GGA-PBEsol run on monoclinic Cr2O2Se2Zn (Cm, #8) finished: theoretical largest energy gap near the Fermi level = 0.207 eV, theoretical E_gap (HOMO-LUMO) = 0.207 eV
r²SCAN run on zincblende gallium(III) nitride (F-43m, #216), S at the N position (S_N), on 1 of 16 sublattice sites finished: theoretical largest energy gap near the Fermi level = 1.786 eV, theoretical E_gap (HOMO-LUMO) = 0.000 eV [experiment: undoped GaN (cubic, F-43m): band gap 3.23 eV (300 K)]
GGA-PBEsol run on Sn3GeO8 (Cmmm), Nb substituting for Sn (site 1 of 2), 1 in 6 (remark: doubtful: the moment doesn't fit the electron count, so bands are partly filled on this k-mesh) finished: theoretical largest energy gap near the Fermi level = 1.273 eV, theoretical E_gap (HOMO-LUMO) = 0.000 eV
HSEsol run on monoclinic AlGaIn2O6 (Cm, #8), Cd at the In position (Cd_In) (4-fold site), on 1 of 6 sublattice sites finished: theoretical largest energy gap near the Fermi level = 2.486 eV, theoretical E_gap (HOMO-LUMO) = 0.479 eV, total magnetic moment per cell = 1 μ_B, largest local magnetic moment (spin contribution) = 0.337 μ_B
HSE06@PBE run on monoclinic Al3As2GaP2 (Pm, #6), neutral P-on-Al antisite (P_Al) (site 3 of 3), simulation box of 32 atoms finished: theoretical largest energy gap near the Fermi level = 0.984 eV, theoretical E_gap (HOMO-LUMO) = 0.544 eV
PBE0@PBE run on monoclinic Ba3HfO9Zr2 (P2/m, #10), neutral Hf-on-Zr antisite (Hf_Zr), simulation box of 30 atoms finished: theoretical largest energy gap near the Fermi level = 5.892 eV, theoretical E_gap (HOMO-LUMO) = 5.892 eV
HSE06@PBE run on S (P3121), As substituting for S, under +1.5% of biaxial strain in the (0001) plane, 1 in 24 finished: theoretical largest energy gap near the Fermi level = 1.126 eV, theoretical E_gap (HOMO-LUMO) = 0.985 eV, total magnetic moment per cell = 1 μ_B, largest local magnetic moment (spin contribution) = 0.229 μ_B [experiment: undoped S (native sulfur, Fddd): band gap 2.6 eV (approximate)]
PBE+D3(BJ) run on monoclinic MgO6Sn3Zn2 (Pm, #6), neutral vacancy on the Sn sublattice (V_Sn) (site 3 of 3), simulation box of 24 atoms finished: theoretical largest energy gap near the Fermi level = 0.613 eV, theoretical E_gap (HOMO-LUMO) = 0.613 eV
r²SCAN run on rhombohedral cesium iodate (R3m, #160), neutral O self-interstitial (O_i), simulation box of 35 atoms finished: theoretical largest energy gap near the Fermi level = 2.572 eV, theoretical E_gap (HOMO-LUMO) = 2.572 eV [experiment: undoped CsIO3 (R3m): band gap 4.2 eV (powder)]
GGA-PBEsol run on trigonal CdS3Zn2 (P3m1, #156) finished: theoretical largest energy gap near the Fermi level = 1.328 eV, theoretical E_gap (HOMO-LUMO) = 1.328 eV
PW91 run on rhombohedral ordered Mg0.5Cd0.5Te (R3m, #160), neutral Mg-on-Cd antisite (Mg_Cd), simulation box of 28 atoms finished: theoretical largest energy gap near the Fermi level = 1.648 eV, theoretical E_gap (HOMO-LUMO) = 1.648 eV
HSE06+D3(BJ)-ATM run on orthorhombic zirconium germanate (F222, #22), at a (110) biaxial strain of +1.5%, indices referred to the ordered structure's axes finished: theoretical largest energy gap near the Fermi level = 4.955 eV, theoretical E_gap (HOMO-LUMO) = 4.955 eV
PBE0@PBE run on In3GaP4 (P-43m), neutral In-on-Ga antisite, 32-atom cell finished: theoretical largest energy gap near the Fermi level = 2.251 eV, theoretical E_gap (HOMO-LUMO) = 2.251 eV [experiment: In0.75Ga0.25P (P63mc): band gap 1.6 eV (nanostructure, 10 K, photoluminescence assigned to band-to-band emission)]
HSE06@PBE run on cubic Cd2O4Zr (Fd-3m, #227) finished: theoretical largest energy gap near the Fermi level = 3.570 eV, theoretical E_gap (HOMO-LUMO) = 3.570 eV
GGA-PBE run on hafnon (hafnium orthosilicate), Sc at the Hf position (Sc_Hf), on 1 of 6 sublattice sites finished: theoretical largest energy gap near the Fermi level = 5.119 eV, theoretical E_gap (HOMO-LUMO) = 0.000 eV [experiment: undoped HfSiO4 (amorphous): band gap 6.0 eV]
r²SCAN+D3(BJ) run on tetragonal HgSeTe2Zn2 (I-4m2, #119) finished: theoretical largest energy gap near the Fermi level = 0.744 eV, theoretical E_gap (HOMO-LUMO) = 0.744 eV